Computed values

In experiments on AlP (F-43m), the band gap is 2.45 eV (300 K, indirect absorption edge). DFT (PBE) predicts that cubic AlP has a theoretical band gap of 1.63 eV.